Computed values

crystal & space group & method & compression modulus [GPa] & measured \\
\hline
Mn-Co-Ga compound Mn$_{5}$Co$_{6}$Ga & #164 & r²SCAN & 185 & - \\
BaYCuS$_{3}$ (barium yttrium copper sulfide) & #63 & r²SCAN & 58 & - \\
Cu6FeO8 & Fm-3m & r²SCAN+U+rVV10 & 156 & - \\
inverse spinel Mg$_{2}$SnO$_{4}$ & #74 & r²SCAN & 147 & - \\
AgNi$_{3}$O$_{2}$F$_{6}$ & #10 & r²SCAN+U & 83 & - \\
HfOS & P213 & r²SCAN & 151 & - \\
Ca4AsCl5 & C2/m & r²SCAN & 24 & - \\
HfZr$_{3}$N (hafnium zirconium nitride) & #31 & r²SCAN & 126 & - \\
Ca$_{3}$C$_{3}$Br$_{2}$ & #63 & r²SCAN & 58 & - \\
Zr5AlSn3 & P63/mcm & r²SCAN & 112 & - \\
ZnAl2Te4 & I-4 & r²SCAN+rVV10 & 37 & - \\
BaMg$_{4}$Si$_{3}$ (barium magnesium silicide) & #123 & r²SCAN & 55 & - \\
CuCdGaS3 & I-42d & r²SCAN+rVV10 & 78 & - \\
Co$_{9}$FeO$_{20}$ (cobalt iron oxide) & #2 & r²SCAN+U+rVV10 & 78 & - \\
CdSnSb$_{2}$ (cadmium tin antimonide) & #122 & r²SCAN & 43 & - \\
diaspore (AlO(OH)) & Pnma & r²SCAN & 155 & bulk modulus 145.3 GPa (ultrasonics by Haussühl) \\